First-principles data

MoHfCN [R3m]
functional: PBEsol
density: 11.48 g/cm³
mean distance to the nearest neighbour: 2.182 Å
lattice constant a: 3.135 Å
lattice constant c: 15.33 Å
mean distance from the Mo site to its 6 nearest neighbours: 2.207 Å

Li2Cd4PtNi [R-3m]
functional: PBE
density: 8.790 g/cm³
mean distance to the nearest neighbour: 2.751 Å
lattice constant a: 4.575 Å
lattice constant c: 22.43 Å
mean distance from the Cd site to its 8 nearest neighbours: 2.804 Å

AlScTa2O8 [P2]
functional: PBEsol
density: 7.178 g/cm³
mean distance to the nearest neighbour: 1.929 Å
lattice constant a: 4.655 Å
lattice constant b: 5.586 Å
lattice constant c: 4.998 Å
β of the conventional cell: 90.06 °

ordered Ba0.5Ca0.5NbO3 [P4/mmm]
functional: PBE
density: 5.652 g/cm³
mean distance to the nearest neighbour: 2.200 Å
lattice constant a: 5.766 Å
lattice constant c: 4.059 Å
mean distance from the Nb site to its 6 nearest neighbours: 2.036 Å

TiReS2Te2 [P3m1]
functional: r2SCAN+D3(BJ)
density: 6.877 g/cm³
mean distance to the nearest neighbour: 2.519 Å
lattice constant a: 3.477 Å
lattice constant c: 12.76 Å
mean distance from the Re site to its 6 nearest neighbours: 2.547 Å

Ni [I4/mmm]
functional: PBE
density: 8.935 g/cm³
mean distance to the nearest neighbour: 2.427 Å
lattice constant a: 2.911 Å
lattice constant c: 2.574 Å
mean distance from the Ni site to its 14 nearest neighbours: 2.587 Å
experiment: Ni (Fm-3m): density 8.9 g/cm³ (fibre)

La8N4O3Se3 [Pm]
functional: PBEsol
density: 6.196 g/cm³
mean distance to the nearest neighbour: 2.454 Å
lattice constant a: 7.138 Å
lattice constant b: 3.879 Å
lattice constant c: 14.10 Å
β of the conventional cell: 94.42 °

HfLiGa [P-6m2]
functional: PBE
density: 8.162 g/cm³
mean distance to the nearest neighbour: 2.684 Å
lattice constant a: 4.396 Å
lattice constant c: 3.101 Å
mean distance from the Li site to its 3 nearest neighbours: 2.538 Å

K2Bi4S7 [C2/c]
functional: r2SCAN
density: 4.961 g/cm³
mean distance to the nearest neighbour: 2.654 Å
lattice constant a: 10.75 Å
lattice constant b: 7.907 Å
lattice constant c: 17.98 Å
β of the conventional cell: 94.40 °

W3TiS2Se6 [Pm]
functional: PBE+D3(BJ)
density: 8.077 g/cm³
mean distance to the nearest neighbour: 2.489 Å
lattice constant a: 5.703 Å
lattice constant b: 3.274 Å
lattice constant c: 12.52 Å
β of the conventional cell: 90.11 °

Ag2CdTiO4 [P-3m1]
functional: PBEsol
density: 6.794 g/cm³
mean distance to the nearest neighbour: 2.031 Å
lattice constant a: 3.134 Å
lattice constant c: 12.64 Å
mean distance from the Cd site to its 6 nearest neighbours: 2.222 Å

gamma-CuBr [F-43m], +1% (001) biaxial strain
functional: PBEsol
density: 5.435 g/cm³
mean distance to the nearest neighbour: 2.424 Å
shortest distance from Br to its first shell of neighbours: 2.424 Å
longest distance from Br to its first shell of neighbours: 2.424 Å
strain normal to the (001) plane: -1.580 %
experiment: unstrained CuBr (F-43m): density 5.05 g/cm³

ordered Hf0.5Zr0.5W2 [F-43m], +1.5% (001) biaxial strain
functional: PBE
density: 14.77 g/cm³
mean distance to the nearest neighbour: 2.845 Å
shortest distance from W to its first shell of neighbours: 2.699 Å
longest distance from W to its first shell of neighbours: 2.741 Å
strain normal to the (001) plane: -1.519 %

Al3NAs2 [P3m1]
functional: PBE
density: 3.595 g/cm³
mean distance to the nearest neighbour: 2.194 Å
lattice constant a: 3.749 Å
lattice constant c: 18.58 Å
mean distance from the N site to its 4 nearest neighbours: 2.138 Å

LiMg2Pt [Fm-3m], -1% biaxial strain in the (001) plane
functional: PBEsol
density: 6.494 g/cm³
mean distance to the nearest neighbour: 2.751 Å
shortest distance from Pt to its first shell of neighbours: 2.751 Å
longest distance from Pt to its first shell of neighbours: 2.751 Å
strain normal to the (001) plane: 1.401 %

Sr2BiNbO6 [P4/mmm]
functional: PBEsol
density: 6.342 g/cm³
mean distance to the nearest neighbour: 2.218 Å
lattice constant a: 4.225 Å
lattice constant c: 8.406 Å
mean distance from the Bi site to its 6 nearest neighbours: 2.173 Å

merenskyite (PdTe2)
functional: rev-vdW-DF2
density: 8.104 g/cm³
mean distance to the nearest neighbour: 2.726 Å
lattice constant a: 4.073 Å
lattice constant c: 5.156 Å
mean distance from the Pd site to its 6 nearest neighbours: 2.726 Å
experiment: density 8.3 g/cm³ (Cd(OH)2 (C6) type, single crystal, X-ray density), a = 4.037, c = 5.13 Å (X-ray diffraction)

Nb3CO2 [P-3m1]
functional: PBEsol
density: 8.083 g/cm³
mean distance to the nearest neighbour: 2.195 Å
lattice constant a: 3.047 Å
lattice constant c: 8.248 Å
mean distance from the O site to its 6 nearest neighbours: 2.299 Å

ordered MgZr0.5Ti0.5O3 [Fm-3m]
functional: PBEsol
density: 3.867 g/cm³
mean distance to the nearest neighbour: 2.097 Å
lattice constant a: 7.869 Å
mean distance from the Mg site to its 12 nearest neighbours: 2.783 Å

cubic La2O3 [Ia-3]
functional: PBEsol
density: 6.038 g/cm³
mean distance to the nearest neighbour: 2.397 Å
lattice constant a: 11.28 Å
mean distance from the La site to its 6 nearest neighbours: 2.424 Å
experiment: density 5.898 g/cm³ (cubic), a = 11.4 Å (C-type (cubic Mn2O3 type))

Rb2SnGeBr6 [P4/mmm]
functional: PBEsol
density: 3.954 g/cm³
mean distance to the nearest neighbour: 2.982 Å
lattice constant a: 5.618 Å
lattice constant c: 11.20 Å
mean distance from the Br site to its 2 nearest neighbours: 2.806 Å

SrFeNS2 [P4/mmm]
functional: PBE
density: 4.295 g/cm³
mean distance to the nearest neighbour: 2.301 Å
lattice constant a: 4.888 Å
lattice constant c: 3.586 Å
mean distance from the S site to its 2 nearest neighbours: 2.444 Å

GaB2Sb2P [Amm2]
functional: r2SCAN+rVV10
density: 5.243 g/cm³
mean distance to the nearest neighbour: 2.150 Å
lattice constant a: 5.556 Å
lattice constant b: 3.411 Å
lattice constant c: 24.45 Å
mean distance from the Sb site to its first shell of neighbours: 2.172 Å

LiAgSiO3 [Pmm2]
functional: PBE
density: 4.045 g/cm³
mean distance to the nearest neighbour: 1.784 Å
lattice constant a: 2.924 Å
lattice constant b: 10.35 Å
lattice constant c: 5.179 Å
mean distance from the Si site to its 3 nearest neighbours: 1.656 Å

YTaO4 [Imm2]
functional: PBEsol
density: 4.257 g/cm³
mean distance to the nearest neighbour: 1.938 Å
experiment: YTaO4 (phase not stated): density 7.5 g/cm³ (Nb-activated phosphor)

Cd3In2SnO8 [Cm]
functional: LDA
density: 6.971 g/cm³
mean distance to the nearest neighbour: 2.103 Å
lattice constant a: 18.21 Å
lattice constant b: 3.416 Å
lattice constant c: 6.273 Å
β of the conventional cell: 96.50 °

HfZr2GeO8 [I-4]
functional: PBE
density: 6.964 g/cm³
mean distance to the nearest neighbour: 1.955 Å
lattice constant a: 5.035 Å
lattice constant c: 10.56 Å
mean distance from the Ge site to its 4 nearest neighbours: 1.798 Å

Sn2SSe [C2/m]
functional: PBEsol
density: 5.816 g/cm³
mean distance to the nearest neighbour: 2.896 Å
lattice constant a: 13.71 Å
lattice constant b: 4.130 Å
lattice constant c: 7.131 Å
β of the conventional cell: 99.83 °

Zn2GeP2Cl2 [C2]
functional: PBE
density: 3.254 g/cm³
mean distance to the nearest neighbour: 2.309 Å
lattice constant a: 7.743 Å
lattice constant b: 11.00 Å
lattice constant c: 5.534 Å
β of the conventional cell: 133.3 °

rock-salt CaS [Fm-3m]
functional: PBEsol
density: 2.672 g/cm³
mean distance to the nearest neighbour: 2.819 Å
lattice constant a: 5.639 Å
mean distance from the S site to its 6 nearest neighbours: 2.819 Å
experiment: density 2.58 g/cm³ (oldhamite, cubic), a = 5.69 Å (cubic)

TiNb3Si2C6 [P3m1]
functional: r2SCAN
density: 4.934 g/cm³
mean distance to the nearest neighbour: 1.988 Å
lattice constant a: 3.271 Å
lattice constant c: 16.52 Å
mean distance from the Ti site to its 4 nearest neighbours: 2.036 Å

ordered ReS0.75SeTe0.25 [Pm]
functional: rev-vdW-DF2
density: 8.779 g/cm³
mean distance to the nearest neighbour: 2.461 Å
lattice constant a: 5.842 Å
lattice constant b: 3.119 Å
lattice constant c: 13.34 Å
β of the conventional cell: 90.54 °